Simulation summary

At the r2SCAN+U level, CrLiMn4O6 (C2, monoclinic) shows a ΔE_f of -2.1 eV per atom.
At the DFT-HSE06 level, CuGaSe2 (P-4m2) shows a ΔE_f of -0.6 eV per atom. In experiments on CuGaSe2 (I-42d), the formation enthalpy is -316.6 kJ/mol, or -0.8203 eV/atom.
According to DFT-r2SCAN, Ni3SiV2 (P63/mmc, hexagonal) (spin-paired calculation) has a ΔE_f of -0.4 eV per atom.
At the DFT-r2SCAN level, MnRh2Si (Pmma, orthorhombic) shows a ΔE_f of -0.7 eV per atom.
According to DFT-PBE, Al5Co2Ni6Si3 (R3, rhombohedral) has a ΔE_f of -0.6 eV per atom.
At the DFT-PBE level, Al3Hf2Ru (R-3m, rhombohedral) shows a ΔE_f of -0.6 eV per atom.
At the DFT-PBE level, Eu3OSi (Pnma, orthorhombic) shows a ΔE_f of -1.4 eV per atom.
At the r2SCAN+rVV10 level, Br3CuRb (Pm-3m, cubic) shows a ΔE_f of -1.1 eV per atom.
According to DFT-r2SCAN, tetragonal zirconium oxysulfide has a ΔE_f of -2.8 eV per atom.
At the r2SCAN+rVV10 level, cobalt(II) selenide (P63mc, hexagonal) shows a ΔE_f of -0.3 eV per atom. When CoSe (P63/mmc) is measured, the formation enthalpy is -14.6 kcal/mol, or -0.317 eV/atom (298 K).
At the HSEsol level, F6Pb2RbTl (P4mm, tetragonal) shows a ΔE_f of -2.3 eV per atom.
At the DFT-r2SCAN level, germanium diphosphide (C2/m, monoclinic) shows a ΔE_f of 0.0 eV per atom.
According to DFT-r2SCAN, O6RbRuSrTi (F-43m, cubic) has a ΔE_f of -2.4 eV per atom.
At the DFT-r2SCAN level, AgAsCa (P-62m, hexagonal) shows a ΔE_f of -0.9 eV per atom.
According to DFT-r2SCAN, Dy2SiTe (I41/amd, tetragonal) has a ΔE_f of -1.2 eV per atom.
At the DFT-HSE06 level, BaN4SiW (I-4, tetragonal) shows a ΔE_f of -0.9 eV per atom.
At the DFT-r2SCAN level, LaRhSn (P-62m, hexagonal) shows a ΔE_f of -0.9 eV per atom.
According to r2SCANh, ordered LuTa0.4Nb0.6O4 (C2/c, monoclinic) has a ΔE_f of -3.5 eV per atom.
According to DFT-r2SCAN, NaO5PRe (C2/c, monoclinic) has a ΔE_f of -2.1 eV per atom.
At the r2SCAN+rVV10 level, Cl2La2Te (R-3m, rhombohedral) shows a ΔE_f of -2.2 eV per atom.
At the DFT-PBE level, HLuTe (P-6m2, hexagonal) shows a ΔE_f of -1.0 eV per atom.
According to r2SCAN+rVV10, Cs2Cu3Se6Zn3 (R32, rhombohedral) has a ΔE_f of -0.8 eV per atom.
At the DFT-PBE level, LiSc2Al3 (R-3m) shows a ΔE_f of -0.4 eV per atom.
At the DFT-r2SCAN level, AlSiTe3 (P-31m, trigonal) shows a ΔE_f of -0.3 eV per atom.
According to r2SCAN+rVV10, H5LiO6Te (P1, triclinic) has a ΔE_f of -1.2 eV per atom.
According to DFT-HSE06, potassium yttrium sulfate (R-3, rhombohedral) has a ΔE_f of -2.2 eV per atom.
At the r2SCAN+U level, Tl7Mn2F11 (Amm2) shows a ΔE_f of -2.2 eV per atom.
According to DFT-r2SCAN, NaPSr (P-62m, hexagonal) has a ΔE_f of -1.0 eV per atom.
According to DFT-r2SCAN, spinel Co2FeS4 has a ΔE_f of -0.5 eV per atom.
At the DFT-r2SCAN level, potassium molybdate (P-3m1, trigonal) shows a ΔE_f of -2.3 eV per atom. As measured, K2MoO4 (C2/m) has a formation enthalpy of -1498 kJ/mol (298.15 K).
At the DFT-r2SCAN level, CuAlO2 (I-4m2) shows a ΔE_f of -2.1 eV per atom.
According to DFT-r2SCAN, As2La2Nb2O3 (I4/mmm, tetragonal) has a ΔE_f of -2.3 eV per atom.